crystal, symmetry, case, functional, calculated energy gap [eV], expt.
wurtzite aluminum nitride, "P6_3mc, #186", under uniaxial strain of +0.75% in the [11-20] direction, GW (G0W0@PBE), 5.73, "unstrained AlN (wurtzite, P63mc): band gap = 6.28 eV (300 K)"
monoclinic GaAlO3, C2/m, +0.75% biaxial strain in the (001) plane, PBEsol+D3(BJ), 3.12, "GaAlO3 (alloy, R-3c): band gap = 6.45 eV (film, XPS energy-loss onset)"
KZnP, "P6_3/mmc, #194", +2% isotropic strain within the (0001) plane, revPBE, 0.73, -
In4Se3S, "P3m1, #156", -, HSE06, 1.22, -
Ti2N2O, "Cmc2_1, #36", -, rVV10, 2.05, -
CoAg, "P-6m2, #187", under uniaxial strain of -3.6% in the [1-100] direction, LDA, 0.00, -
CaCl2-type calcium bromide, -, -, GW (G0W0@PBE), 6.86, -
CdZnSe2, P-4m2, -, mBJ, 2.38, "CdZnSe2 (alloy, F-43m): band gap = 2.1 eV (experimental value quoted from Adachi's 2009 compilation)"
SnGeO4, Cmmm, at 7.5 GPa, LDA (VWN), 1.30, -
Sn2SeTe, P4/mmm, +2.25% biaxial strain in the (100) plane, LDA, 0.00, -
RuNiCo2, "P4/mmm, #123", -, LDA, 0.00, -
Sc3In2Al3N8, "Cm, #8", +2.25% isotropic strain within the (010) plane, PBE, 1.82, -
NaSr2OsS6, Fm-3m, at 6 GPa, PBE, 0.00, -
wurtzite beryllium oxide, "P6_3mc, #186", -, GW (G0W0@PBE), 10.38, band gap = 10.6 eV
MnPtAgGe, "F-43m, #216", -, PBEsol, 0.00, -
ZrTiO4, Pc, on the lattice of HfZrO4, PBEsol, 2.80, "unstrained ZrTiO4 (alloy, Pbcn): band gap = 3.65 eV (diffuse reflectance at room temperature)"
Ge3Si3N8, "P-6, #174", under uniaxial strain of +2% in the [0001] direction, PBE0@PBE, 5.28, -
HfSnO4, "P-4m2, #115", -, r²SCAN, 2.46, -
Al3GaSb2As2, Fmm2, +0.8% biaxial strain in the (001) plane, HSE06@PBE, 1.06, -
Ba2SrZr2SnO9, "P3m1, #156", -1% isotropic strain within the (0001) plane, PBE0@PBE, 6.48, -
PbCdSe2, P3m1, -, PBE, 0.98, -
Ba2TiZrO6, "P4/mmm, #123", -, PBEsol, 1.83, "Ba2TiZrO6 (alloy, Pm-3m): band gap = 3.3 eV (diffuse reflectance)"
SnBiSbTe4, -, "sheet, strained +3% along both in-plane axes", PBE0@PBE, 1.35, -
wurtzite AlSb, P63mc, -, GW (G0W0@PBE), 1.68, AlSb (F-43m): band gap = 1.68 eV (27 K)